Computed values

| formula | space group | system | functional | result | experiment |
|---|---|---|---|---|---|
| A15 Mo3Al | Pm-3n | - | r²SCAN | formation energy -0.26 eV/atom | - |
| cubic Pd3Pb intermetallic | #221 | - | GGA-PBEsol | volume 16.4 Å³/atom | volume 16.16 Å³/atom (diffraction) |
| rhombohedral Sc3SiTe2 | #166 | - | r²SCAN | net magnetic moment 0.00 μB/atom | - |
| tetragonal magnesium iron iridium boride Mg2FeIr5B2 | #127 | - | r²SCAN+rVV10 | shear modulus 126 GPa; Young's modulus 323 GPa | - |
| AuBe5-type ZrCu5 | - | - | r²SCAN+rVV10 | theoretical band gap 0.00 eV | - |
| Ti3CuGa2 | Cmmm | - | r²SCAN | density 6.31 g/cm³; energy above competing phases 23 meV/atom; cohesive energy 4.35 eV/atom; states at Fermi level 0.44 per eV per atom | - |
| hexagonal sodium beryllium arsenide NaBeAs | #194 | - | r²SCAN+rVV10 | volume 18.3 Å³/atom | volume 18.85 Å³/atom (diffraction) |
| MgCd2Te3 | I-4m2 | neutral Te vacancy | r²SCAN+rVV10 | change of the net moment by a vacancy 0.00 μB | - |